Calculated properties

## trigonal CdSb2O6 [P-31m, no. 162]
DFT (PBEsol) results
calculated density: 6.455 g/cm³
average nearest-neighbor distance: 2.042 angstrom
a-axis lattice constant: 5.279 angstrom
lattice parameter c: 4.816 angstrom
mean bond length between the Cd site and its 6 nearest neighbours: 2.335 angstrom
measured: a = 5.24, c = 4.796 Å (powder XRD)

## NiAs-type PdSb
DFT (PBEsol) results
calculated density: 9.400 g/cm³
average nearest-neighbor distance: 2.740 angstrom
a-axis lattice constant: 4.085 angstrom
lattice parameter c: 5.579 angstrom
mean bond length between the Sb site and its 6 nearest neighbours: 2.740 angstrom
measured: density 9.37 g/cm³ (sudburyite, directly measured), a = 4.078, c = 5.593 Å (NiAs type, 298 K)